Simulation summary

At the SevenNet-0 (machine-learned potential) level, ScW₂Al₄ [I4/mmm] shows a lowest zone-centre optic mode frequency (negative when imaginary) of 73.78 cm^-1.

At the optB88-vdW level, AgGaP₂Se₄S₂ [C2] shows a B0 of 29 GPa.

According to DFT-r2SCAN, ordered In₀.₅Al₀.₅P [P4̄m2] (at 1.5 GPa) has a lowest zone-centre optic mode frequency (negative when imaginary) of 62.29 cm^-1.

At the r²SCAN+D3(BJ) level, CsMgSbBr6 [P312] (at 1.5 GPa) shows a mean atomic volume of 34.7 A^3/atom.

According to DFT-PBEsol, BaSnN₂ [I4̄2d] has a C13 of 65.20 GPa, a C33 of 78.75 GPa, a C44 of 41.84 GPa, a Voigt-Reuss-Hill Poisson ratio ν_VRH of 0.335, a polycrystalline longitudinal elastic wave velocity vl of 4.456 km s⁻¹ and a shear sound speed (polycrystalline) of 2.222 km s⁻¹.

Measurements on ZrN (Fm-3m) find a volume of 11.99 Å³/atom (diffraction). According to TM, ZrN (zirconium mononitride) [P6̄2m] has a mean atomic volume of 13.1 A^3/atom.

At the r²SCAN+D3(BJ) level, Mo₂VC₂ [R3̄m] shows a mean atomic volume of 10.9 A^3/atom.

According to DFT-r2SCAN, Mg₂HfIn [P4/mmm] has an electron-phonon resistivity at 300 K of 14.2 uOhm cm.

At the rVV10 level, ordered PtSe₁.₅Te₀.₅ [P3m1] (at 0.5 GPa) shows a mean atomic volume of 22.6 A^3/atom.

According to PET-OMAD-S (machine-learned potential), Be₂Si₂Bi₃Sb [C2] has a B0 of 51 GPa.

At the DFT-r2SCAN level, BaMgS₂O₈ [R3̄] (remark: without LO-TO splitting) shows an ω_max(Γ) of 1167 cm^-1.

At the HISS level, Ca3Al [Pm-3m] shows a calculated band gap of 0.00 eV.

At the optB88-vdW level, LiYS₂ [I4₁/amd] shows a ΔHf of -2.13 eV per atom.

According to r²SCAN+SOC, Pd₉InSb₂ [P3̄m1] has a mean atomic volume of 16.1 A^3/atom.

At the DFT-PBEsol level, CaTiZnGa [F-43m] shows a polycrystalline longitudinal elastic wave velocity vl of 4.672 km s⁻¹, a shear sound speed (polycrystalline) of 2.439 km s⁻¹ and a Debye temperature from elastic constants of 306.3 K.

At the DFT-r2SCAN level, YIn₂GaO₆ [P6̄m2] (remark: doubtful) shows a reciprocal of the direction-averaged inverse hole effective mass of 1.905 m₀.

At the rev-vdW-DF2 level, VB2F8 [C2/m] shows a net magnetization of 0.27 μB/atom.

At the r²SCAN+D3(BJ)-ATM level, MgAg₂SnS₄ [P4̄2m] shows a ΔHf of -0.70 eV per atom.

According to r²SCAN+rVV10, H2InBr5 [P1] (on the lattice of H2GaBr5) has a calculated band gap of 3.19 eV.

At the DFT-HSE06 level, SrAu2O2 [I41/amd] shows a density of 9.580 g/cm³, a nearest-neighbor distance averaged over all atoms of 2.109 Å, an a-axis length of 5.917 Å, a lattice constant c of 10.17 Å and an average Au-site bond length (2 nearest neighbors) of 2.030 Å.

According to DFT-r2SCAN, GaAl₂P₃ [I4̄m2] (at 2 GPa) (remark: without LO-TO splitting) has an ω_max(Γ) of 470 cm^-1.

According to MACE-MPA-0 (machine-learned potential), MgZn₂In₂Se₆ [P1] (-1% biaxial strain in the (100) plane) has a mean atomic volume of 27.2 A^3/atom.

At the DFT-r2SCAN level, Cd2Si2PSbAs2 [C2] (+1% uniaxial strain along [010]) (remark: without LO-TO splitting) shows an ω_max(Γ) of 446 cm^-1.

At the PET-OMat-S (machine-learned potential) level, SrPb2Bi [P4/mmm] (-0.8% biaxial strain in the (110) plane) shows a lowest zone-centre optic mode frequency (negative when imaginary) of 27.97 cm^-1.

According to GAM, SrZrPt₂Zn₂ [P3̄m1] has a density of electronic states g(E) within roughly 0.2 eV on either side of the Fermi level of 0.845 states/eV per atom.

According to HISS, Cd2HgZnSTe3 [Amm2] has a calculated band gap of 0.92 eV.

At the GFN1-xTB (tight binding) level, B₄NP₃ [P3m1] (remark: without LO-TO splitting) shows an ω_max(Γ) of 917 cm^-1.

According to PBEsol0, LiRhS₂ [P3̄m1] has a mean atomic volume of 15.1 A^3/atom.

According to HSE06+D3(BJ), monoclinic SiAs [C2/m] (at 6 GPa) has a lowest zone-centre optic mode frequency (negative when imaginary) of 68.93 cm^-1.

According to DFT (LDA), half-Heusler HfRhBi (on the lattice of HfRhSb) (remark: doubtful) has an εs of 22.8.

At the HSE06+D3(BJ) level, Nb4S3Se5 [P3m1] (-2.4% uniaxial strain along [1-100]) shows a density of electronic states g(E) within roughly 0.4 eV on either side of the Fermi level of 0.593 states/eV per atom, a total energy per atom referenced to zero strain of 5.880 meV atom⁻¹ and a tension-positive uniaxial stress of -4.005 GPa.

According to DFT-r2SCAN, MgSeO₄ (magnesium selenate) [Pmn2₁] has a mean atomic volume of 11.8 A^3/atom.